ordered In₀.₆Al₀.₄As [C2/m] by r2SCAN => density of electronic states g(E) within roughly 0.2 eV on either side of the Fermi level 0.453 states/eV per atom
Cr-Co compound Cr₃Co [Pm3̄n], -1.6% uniaxial strain along [001] by HSEsol => density of electronic states g(E) within roughly 0.2 eV on either side of the Fermi level 0.386 states/eV per atom, near-EF spin polarization 41.27 %, maximum local spin moment 1.885 μB
hafnium niobium zirconium sulfide (HfNbZrS₆) [R3] by rVV10 => density of electronic states g(E) within roughly 0.2 eV on either side of the Fermi level 0.525 states/eV per atom, Hill-averaged shear modulus GH 26.72 GPa, VRH Young's modulus 66.10 GPa, elastic stiffness constant C11 136.6 GPa, elastic stiffness constant C12 28.42 GPa, elastic stiffness constant C13 11.96 GPa
cubic Laves phase Fe₂Zr, -1% biaxial strain in the (001) plane by PBEsol => density of electronic states g(E) within roughly 0.2 eV on either side of the Fermi level 0.929 states/eV per atom, near-EF spin polarization -18.34 %, maximum local spin moment 1.677 μB, elastic strain energy 2.204 meV/atom, average in-plane stress (σxx + σyy)/2 (tensile > 0) -2.423 GPa [experiment: Fe2Zr (Fd-3m): ordered moment = 2.11 μB (for Fe, leaving out a diffuse negative magnetisation, at 4.2 K, by polarised neutron diffraction, on a single crystal)]
Pt-Ni compound PtNi₇ [P6̄m2], +1% uniaxial strain along [11-20] by PBEsol => density of electronic states g(E) within roughly 0.2 eV on either side of the Fermi level 1.905 states/eV per atom, near-EF spin polarization -79.70 %, maximum local spin moment 0.720 μB, elastic strain energy 0.962 meV/atom, longitudinal stress in uniaxial tension (+) or compression (−) 2.504 GPa
niobium cobalt nickel silicide (Nb₃CoNi₂Si₃) [P3m1] by SG4 (remark: doubtful: the average over energy may be far from the value at the Fermi level itself, and can even change the other way) => density of electronic states g(E) within roughly 0.2 eV on either side of the Fermi level 0.571 states/eV per atom
PtAg3 [Pm-3m] by WC (remark: doubtful) => density of electronic states g(E) within roughly 0.2 eV on either side of the Fermi level 0.296 states/eV per atom
Ta-Co compound TaCo₃ [I4/mmm] by r2SCAN => density of electronic states g(E) within roughly 0.2 eV on either side of the Fermi level 0.903 states/eV per atom, mean Fermi velocity ⟨vF⟩ 3.003 10⁵ m/s, near-EF spin polarization -65.25 %, maximum local spin moment 1.265 μB
Mg-Y-Co compound Mg₃Y₄Co₂ [P2/m], +1.5% uniaxial strain along [100], other dimensions held by HSE06 => density of electronic states g(E) within roughly 0.2 eV on either side of the Fermi level 0.560 states/eV per atom
PdTe [Fm-3m] by optB88-vdW => density of electronic states g(E) within roughly 0.2 eV on either side of the Fermi level 0.656 states/eV per atom, mean Fermi velocity ⟨vF⟩ 9.114 10⁵ m/s, Hill-averaged shear modulus GH 24.19 GPa, VRH Young's modulus 66.57 GPa, E − E(P63/mmc) 61.91 meV/atom, VRH Poisson's ratio 0.376
SnAg₂SbS₄ [P2/m] by rMS-RPBEl => density of electronic states g(E) within roughly 0.2 eV on either side of the Fermi level 0.207 states/eV per atom
Sc-Pd-Al compound ScPd₂Al₃ [P6/mmm] by HSE06 => density of electronic states g(E) within roughly 0.2 eV on either side of the Fermi level 0.366 states/eV per atom
Mn2Fe3Al4 [P-3m1] by PBEsol+SOC => density of electronic states g(E) within roughly 0.2 eV on either side of the Fermi level 0.888 states/eV per atom, maximum local spin moment 1.698 μB, largest magnitude of the atomic orbital moment μL 0.044 μB
ordered Zr₀.₅Ti₀.₅Ir₃ [Fm3̄m] by PBEsol => density of electronic states g(E) within roughly 0.2 eV on either side of the Fermi level 0.722 states/eV per atom
SnGe₂SeTe₂ [P3̄m1], +2% biaxial strain in the (11-20) plane by PBEsol => density of electronic states g(E) within roughly 0.2 eV on either side of the Fermi level 0.037 states/eV per atom, elastic strain energy 7.021 meV/atom, average in-plane stress (σxx + σyy)/2 (tensile > 0) 2.168 GPa
Y-Cu-Al compound YCu₃Al₂ [Cmmm] by rSCAN => density of electronic states g(E) within roughly 0.2 eV on either side of the Fermi level 0.378 states/eV per atom
Ti-Ru compound Ti₂Ru₇ [Fmmm], +1% uniaxial strain along [001] by HSE06 => density of electronic states g(E) within roughly 0.2 eV on either side of the Fermi level 0.845 states/eV per atom, elastic strain energy 0.929 meV/atom, longitudinal stress in uniaxial tension (+) or compression (−) 2.163 GPa
niobium silver silicide (NbAgSi₂) [P4/nmm] by LAK => density of electronic states g(E) within roughly 0.2 eV on either side of the Fermi level 0.232 states/eV per atom
CdPdLa₂Sb₂O₂ [P4̄m2] by PBEsol => density of electronic states g(E) within roughly 0.2 eV on either side of the Fermi level 0.309 states/eV per atom
zirconium tantalum carbide (Zr₂Ta₂C₃) [C2/m], +1.5% shear strain between [001] and [010] by PBEsol => density of electronic states g(E) within roughly 0.2 eV on either side of the Fermi level 0.288 states/eV per atom, elastic strain energy 1.543 meV/atom, stress in shear 2.461 GPa
Hf-Ti-Ru-Ni compound HfTiRuNi [P4mm] by LAK => density of electronic states g(E) within roughly 0.2 eV on either side of the Fermi level 0.794 states/eV per atom, mean Fermi velocity ⟨vF⟩ 3.349 10⁵ m/s
molybdenum zirconium tungsten carbide (MoZrW₂C₄) [P2/m] by PBEsol => density of electronic states g(E) within roughly 0.2 eV on either side of the Fermi level 0.453 states/eV per atom, Hill-averaged shear modulus GH 198.5 GPa, VRH Young's modulus 498.4 GPa, VRH Poisson's ratio 0.256, isotropic aggregate VP 7.195 km s⁻¹, vt (polycrystal) 4.123 km s⁻¹
Sc-Pt-Cu-Ga compound ScPtCuGa [F4̄3m] by PBEsol => density of electronic states g(E) within roughly 0.2 eV on either side of the Fermi level 0.480 states/eV per atom, mean Fermi velocity ⟨vF⟩ 5.561 10⁵ m/s
Mn-Fe-Pd compound Mn₂Fe₃Pd₂ [I4mm] by r2SCAN (remark: doubtful: the cells may be in different spin or electronic states, so their differences needn't come from the stated change) => density of electronic states g(E) within roughly 0.2 eV on either side of the Fermi level 0.789 states/eV per atom, near-EF spin polarization -19.69 %, maximum local spin moment 3.506 μB
InGeP [R3m] by MS1 => density of electronic states g(E) within roughly 0.2 eV on either side of the Fermi level 0.288 states/eV per atom, mean Fermi velocity ⟨vF⟩ 8.485 10⁵ m/s
Ti-Nb-Ru compound Ti₂Nb₃Ru₅ [P4/mmm] by r2SCAN+SOC => density of electronic states g(E) within roughly 0.2 eV on either side of the Fermi level 0.878 states/eV per atom
Ti-Cr-Ga compound TiCr₅Ga₂ [P4̄m2] by PBEsol => density of electronic states g(E) within roughly 0.2 eV on either side of the Fermi level 0.783 states/eV per atom
Mo-Pt compound MoPt₂ [Immm], at 12 GPa by revTPSS => density of electronic states g(E) within roughly 0.2 eV on either side of the Fermi level 0.578 states/eV per atom, mean Fermi velocity ⟨vF⟩ 5.612 10⁵ m/s
CsCl-type SnTe by HSE06 => density of electronic states g(E) within roughly 0.2 eV on either side of the Fermi level 0.536 states/eV per atom, mean Fermi velocity ⟨vF⟩ 8.399 10⁵ m/s
Hf2PdNi3Al2 [P3m1] by AM05 => density of electronic states g(E) within roughly 0.2 eV on either side of the Fermi level 0.603 states/eV per atom
hafnium silicide (Hf₂Si) [I4/mcm] by r2SCAN => density of electronic states g(E) within roughly 0.2 eV on either side of the Fermi level 0.340 states/eV per atom
MoRuSi [P-6m2] by r2SCAN => density of electronic states g(E) within roughly 0.2 eV on either side of the Fermi level 0.342 states/eV per atom, mean Fermi velocity ⟨vF⟩ 5.615 10⁵ m/s, Hill-averaged shear modulus GH 94.37 GPa, VRH Young's modulus 253.4 GPa, elastic stiffness constant C11 443.6 GPa, elastic stiffness constant C12 308.5 GPa